Simulation summary

Si (space group C2/m), +1.2% biaxial strain in the (010) plane by HSE06 (remark: without LO-TO splitting) => highest optical phonon frequency at Γ 540 cm^-1; vs measured: unstrained Si (diamond cubic, Fd-3m): highest zone-centre phonon = 520 cm⁻¹ (single crystal, micro-Raman)
PbSb2O6 (space group P-31m) by PBEsol (remark: without LO-TO splitting) => highest optical phonon frequency at Γ 640 cm^-1
Cs2PSbZn2 (space group P-6m2, #187) by SevenNet-0 (machine-learned potential) (remark: without LO-TO splitting) => highest optical phonon frequency at Γ 196 cm^-1
3C-SiC (space group F-43m), +2% biaxial strain in the (111) plane, other dimensions held by AM05 (remark: without LO-TO splitting) => highest optical phonon frequency at Γ 771 cm^-1; vs measured: unstrained SiC (3C (zinc blende), F-43m): highest zone-centre phonon = 797.5 cm⁻¹ (292 K, FTIR reflectance)
GaSe4Te4W4 (space group F-43m, #216) by SevenNet-0 (machine-learned potential) (remark: without LO-TO splitting) => highest optical phonon frequency at Γ 265 cm^-1
Ag4Ir5 (space group I4/mmm, #139) by MACE-MPA-0 (machine-learned potential) (remark: without LO-TO splitting) => highest optical phonon frequency at Γ 158 cm^-1
CoCu3 (space group I4/mmm, #139) by MACE-MPA-0 (machine-learned potential) (remark: without LO-TO splitting) => highest optical phonon frequency at Γ 231 cm^-1
O3Rb2Sn2 (space group R-3m, #166), [1-100], [0001] shear strain component = +1.2% by PBEsol (remark: without LO-TO splitting) => highest optical phonon frequency at Γ 674 cm^-1
Bi2ClS4Y (space group C2/m, #12) by PBEsol (remark: without LO-TO splitting) => highest optical phonon frequency at Γ 306 cm^-1
Al2Ge2O7 (space group P43212, #96) by PBEsol (remark: without LO-TO splitting) => highest optical phonon frequency at Γ 930 cm^-1
Cu8F6S (space group R-3, #148) by PET-MAD-S 1.6+D3(BJ) (machine-learned potential) (remark: doubtful: it relaxed to a cell whose proportions differ from the given one's by over 8%; without LO-TO splitting) => highest optical phonon frequency at Γ 454 cm^-1
Ag6Cu (space group R-3) by HSE06 (remark: without LO-TO splitting) => highest optical phonon frequency at Γ 156 cm^-1
FeIr3Nb4 (space group I4/mmm, #139) by r2SCAN (remark: without LO-TO splitting) => highest optical phonon frequency at Γ 256 cm^-1
AuIn3Zr4 (space group P4/mmm, #123) by PBEsol (remark: without LO-TO splitting) => highest optical phonon frequency at Γ 194 cm^-1
Fe5Mn2Ti (space group I4/mmm, #139) by SevenNet-l3i5 (machine-learned potential) (remark: without LO-TO splitting) => highest optical phonon frequency at Γ 295 cm^-1
CdF6Hf (space group R-3, #148) by PET-OMat-S (machine-learned potential) (remark: without LO-TO splitting) => highest optical phonon frequency at Γ 634 cm^-1
GaIn3P3Sb (space group Amm2, #38) by SOGGA11 (remark: without LO-TO splitting) => highest optical phonon frequency at Γ 325 cm^-1
TaNi7 (space group Fm-3m) by PBEsol (remark: without LO-TO splitting) => highest optical phonon frequency at Γ 285 cm^-1
Cu5PtTaTi (space group Pmm2, #25) by EAM (force field) (remark: without LO-TO splitting) => highest optical phonon frequency at Γ 285 cm^-1
NbVN2 (space group Pmm2) by SevenNet-0 (machine-learned potential) (remark: without LO-TO splitting) => highest optical phonon frequency at Γ 530 cm^-1
LaO4W (space group Cmmm, #65) by MACE-MPA-0 (machine-learned potential) (remark: without LO-TO splitting) => highest optical phonon frequency at Γ 781 cm^-1
Co4Ge4Nb3 (space group Immm, #71) by PBEsol (remark: without LO-TO splitting) => highest optical phonon frequency at Γ 333 cm^-1
PtPd15 (space group P-6m2) by PBEsol (remark: without LO-TO splitting) => highest optical phonon frequency at Γ 225 cm^-1
Sr2CdAl7 (space group P-4m2) by PBEsol (remark: without LO-TO splitting) => highest optical phonon frequency at Γ 372 cm^-1
As4Rh4SeTe3 (space group R3, #146) by MACE-MPA-0 (machine-learned potential) (remark: without LO-TO splitting) => highest optical phonon frequency at Γ 226 cm^-1
Gd2O2Sc (space group I4/mmm, #139) by PET-OMat-S (machine-learned potential) (remark: without LO-TO splitting) => highest optical phonon frequency at Γ 480 cm^-1
PbS7Zn6 (space group R3m, #160) by PET-OMat-S+D3(BJ) (machine-learned potential) (remark: without LO-TO splitting) => highest optical phonon frequency at Γ 346 cm^-1
C2OsU2 (space group I4/mmm, #139), +3.6% biaxial strain parallel to (001), zero out-of-plane strain by PBEsol (remark: without LO-TO splitting) => highest optical phonon frequency at Γ 625 cm^-1
FeGaMnW (space group F-43m, #216) by PBEsol (remark: without LO-TO splitting) => highest optical phonon frequency at Γ 310 cm^-1
AsBiPd12Y2 (space group I4/mmm, #139) by SevenNet-0 (machine-learned potential) (remark: without LO-TO splitting) => highest optical phonon frequency at Γ 174 cm^-1
PdTa (space group Pm-3m, #221) by vdW-DF3-opt1 (remark: without LO-TO splitting) => highest optical phonon frequency at Γ 89 cm^-1
rutile MgF2 (space group P42/mnm), -3% biaxial strain in the (001) plane, other dimensions held by PBEsol (remark: without LO-TO splitting) => highest optical phonon frequency at Γ 560 cm^-1; vs measured: unstrained MgF2 (rutile, P42/mnm): highest zone-centre phonon = 511.2 cm⁻¹ (single crystal, 300 K, Raman spectroscopy)